Calculated properties

[r2SCAN+rVV10] avogadrite (KBF4): formation energy = -3.29 eV/atom [measured: formation enthalpy -1884 kJ/mol (298 K, Kubaschewski's thermochemical tables)]
[DFT-PBEsol] Mg3S2Se in Cm, no. 8: formation energy = -1.34 eV/atom
[MACE-MPA-0 (machine-learned potential)] Y5SiSe4 in I4/m, no. 87: formation energy = -1.66 eV/atom
[DFT-HSE06] Zr2PtSi2 in Immm (remark: doubtful: it includes the strain energy of another functional's geometry): formation energy = -1.17 eV/atom